compound; symmetry; experiment; theory; atomic volume [Å³ per atom]
trigonal hafnium zirconium titanium nitride (HfZr3Ti2N6); P-3m1, No. 164; -; N12; 10.8
NaCl-type ZnS; -; ZnS (4-layer polytype, P63mc): volume 19.81 Å³/atom (diffraction); PBEsol; 15.8